| Compound | Symmetry | System | Method | Remark | Result | measured |
|---|---|---|---|---|---|---|
| Rb2ZrCl6 | R-3 | +3.6% biaxial strain in the (11-20) plane, other dimensions held | HSE06+D3(BJ) | doubtful: a control may not isolate what it is meant to, or may not be quite as described | theoretical direct gap Eg,dir 4.917 eV; strain-induced change in total energy 7.705 meV per atom; mean in-plane stress σ∥ (positive = tensile) 1.096 GPa | - |
| hexagonal Mn3Sn | - | - | PBEsol | - | average DOS within approximately ±0.2 eV of the Fermi level 1.051 states/eV per atom; spin polarization near the Fermi level 25.17 %; largest local spin magnetic moment μ_spin 1.644 μB | ordered moment = 2.54 μB (single crystal, for Mn, single-crystal neutron diffraction at 300 K) |
| LaMoN3 (lanthanum molybdenum nitride) | No. 40 | - | PET-OMat-S (machine-learned potential) | - | lowest zone-centre optic mode frequency (negative when imaginary) 27.99 1/cm | - |
| InPbTe (indium lead telluride) | No. 12 | - | rVV10 | - | average DOS within approximately ±0.4 eV of the Fermi level 0.308 states/eV per atom; max. Γ phonon freq. (computed cell) 155.2 1/cm | - |
| ordered Ga0.6Al0.4P0.2As0.8 | No. 160 | -2.4% uniaxial strain along [11-20] | GFN1-xTB (tight binding) | - | strain-induced change in total energy 3.638 meV per atom; uniaxial stress (tension positive) -2.179 GPa | - |
| W3Mo | Pm-3n | - | PET-OMAD-S (machine-learned potential) | without LO-TO splitting | top zone-centre optical mode 236 1/cm | - |
| BaSn2O3 (barium tin oxide) | No. 74 | - | HLE16 | - | electron band mass 0.47 mₑ | - |
| Ti2PtCuIn2 intermetallic | No. 187 | - | PBEsol | - | average DOS within approximately ±0.2 eV of the Fermi level 0.784 states/eV per atom; Hill shear modulus 48.56 GPa; Hill-averaged Young's modulus 130.6 GPa; elastic constant C11 229.3 GPa; elastic constant C12 141.5 GPa; elastic constant C13 77.65 GPa | - |
| AuZn2AlTe4 (gold zinc aluminum telluride) | No. 121 | - | PBEsol | - | theoretical Eg 0.7 eV | - |
| SrNi2Al3 | P6/mmm | - | PBEsol | - | E_f -0.4 eV/atom | - |
| Y5Ag | P4/mmm | - | vdW-DF3-opt1 | - | cell volume per atom 28 Å³/atom | - |
| In2SnI4 (indium tin iodide) | No. 12 | at 1 GPa | PBEsol | - | theoretical direct gap Eg,dir 0.457 eV | - |
| 1T-HfSe2 | - | -1.6% uniaxial strain along [1-100] | r2SCAN+D3(BJ) | without LO-TO splitting | top zone-centre optical mode 225 1/cm | - |
| rock-salt ZrN | Fm-3m | -0.8% biaxial strain in the (110) plane | HSE06 | - | theoretical Eg 0.0 eV | unstrained ZrN (Fm-3m): band gap = 0 eV (a metal, no gap) |
| ordered KAgCdSe1.5S0.5 | No. 1 | - | r2SCAN | - | mean interatomic distance between sulfur and its 3 nearest neighbouring atoms 2.527 Å | - |
| CoCu2 intermetallic | No. 12 | - | PBEsol | - | density 9.299 g/cm³; nearest-neighbor distance averaged over all atoms 2.426 Å; cell parameter a 8.035 Å; lattice parameter b 3.503 Å; cell parameter along the c axis 5.024 Å; conventional-cell β 110.0 deg | - |
| RhIn2 intermetallic | No. 140 | - | optB88-vdW | - | average DOS within approximately ±0.4 eV of the Fermi level 0.502 states/eV per atom | - |
| wurtzite GaP | No. 186 | +0.5% biaxial strain in the (11-20) plane | MS-B86bl | - | strain-induced change in total energy 0.740 meV per atom; mean in-plane stress σ∥ (positive = tensile) 1.094 GPa | - |
| SrVNiAs2 | I-4m2 | - | PBEsol | - | average DOS within approximately ±0.2 eV of the Fermi level 0.498 states/eV per atom; spin polarization near the Fermi level 62.74 %; Hill shear modulus 35.08 GPa; Hill-averaged Young's modulus 90.93 GPa; elastic constant C11 140.5 GPa; elastic constant C12 51.57 GPa | - |
| MgInGa4Se8 | F-43m | - | MACE-MPA-0 (machine-learned potential) | - | cell volume per atom 24 Å³/atom | - |
| ScInS3 (scandium indium sulfide) | No. 11 | +0.75% uniaxial strain along [010] | HSE06+D3 | - | theoretical direct gap Eg,dir 2.921 eV; strain-induced change in total energy 0.780 meV per atom; uniaxial stress (tension positive) 0.652 GPa | - |
| ordered Zr1.5Ti0.5BiP | No. 156 | - | r2SCAN+SOC | - | average DOS within approximately ±0.2 eV of the Fermi level 0.313 states/eV per atom | - |
| ordered BaLaCuS2Te0.5Se0.5 | No. 38 | - | PBEsol+D3 | - | electron band mass 0.73 mₑ | - |
| Sc2ZnPd intermetallic | No. 225 | - | LDA | - | cell volume per atom 17 Å³/atom | - |